First-principles data

[r2SCAN meta-GGA] K2Sr8Si3S5 (Fmm2): distance from strontium to the furthest atom in its first coordination sphere = 3.204 Å
[SevenNet-0 (machine-learned potential)] tetragonal NbYO₄ (P4̄m2): volume = 11.7 A^3/atom [experiment: NbYO4 (C2/c): volume = 12.36 Å³/atom (diffraction)]
[DFT (PBE)] RhIr5Al6 (P4/mmm) (remark: doubtful: it includes the strain energy of another functional's geometry): E_form = -0.92 eV/atom
[DFT (PBE)] monoclinic Ga₆P₃As₂Sb (Cm): computed band gap Eg = 0.36 eV